Calculated properties

Within DFT-LDA, anatase TiO2 (space group I4_1/amd, No. 141) (+1% (001) biaxial strain) is found to have a volume of 11.2 Å³ per atom. As measured, unstrained TiO2 (I41/amd) has a volume of 12.01 Å³/atom (diffraction).

Within GGA-PBE, Si5Ge3Sn2 (space group R3m, No. 160) (+1.5% (0001) biaxial strain) is found to have a density of states within about 0.2 eV of the Fermi level of 0.048 states/eV per atom, an energy relative to the unstrained cell of 4.670 meV/atom and a mean in-plane stress, positive in tension of 2.097 GPa.

Within DFT-LDA, SnGeS4 (space group I-4) (remark: doubtful: it relaxed to a cell whose proportions differ from the given one's by over 8%) is found to have a mean electron effective mass of 0.26 electron masses.

Within SCAN, TiSnSe4 (space group P-3m1, No. 164) is found to have a density of states within about 0.2 eV of the Fermi level of 0.118 states/eV per atom.